We ran WC on Na2Ge4O9 (Pca21) and found that its electron effective mass is 0.37 m_e.
When MnPtCu₂ (P4/mmm) is calculated with r2SCAN, the lowest optical phonon at the zone centre (negative if imaginary) is 141.6 cm⁻¹.
When CrAl₅ (P6̄2m) is calculated with SevenNet-0 (machine-learned potential), the formation energy is -0.12 eV/atom.
When PdSe2 (Pa-3) (at 6 GPa) is calculated with MACE-MPA-0 (machine-learned potential), the volume is 19.0 Å³/atom. Experimentally, PdSe2 (Pbca) at ambient pressure has a volume of 21.20 Å³/atom (diffraction).
We ran PBEsol on Sr₂Zn₃Ga₄Pb (P4̄m2) and found that its volume is 21.5 Å³/atom.
When ScAl₂Ga₂N₅ (I4̄m2) (Imm2 ordered phase, 0% dissimilar pairs) is calculated with r2SCAN, the energy relative to the Imm2 order with 40% unlike pairs is 0.745 meV/atom.
When CaZn2O3 (Immm) is calculated with r2SCAN, the formation energy is -2.05 eV/atom.
We ran HSE06 on Ti₆Y₂N (P3̄m1) (under an applied pressure of 1.5 GPa) and found that its computed band gap is 0.00 eV.